[HSE06@PBE] cubic perovskite CaSnO3 (space group Pm-3m): calculated bandgap = 3.06 eV [lab value: CaSnO3 (orthorhombic perovskite): band gap = 4.4 eV]
[PW91] MoS2, sheet: calculated bandgap = 1.62 eV
[hybrid DFT (HSE06)] Al2 Lu1 O6 Y1 (space group Imm2, #44): calculated bandgap = 6.16 eV
[DFT-PBEsol] MgZnO2 (space group C2/m), +2% uniaxial strain along [001]: calculated bandgap = 2.03 eV [lab value: MgZnO2 (alloy, P63mc): band gap = 4.5 eV (film)]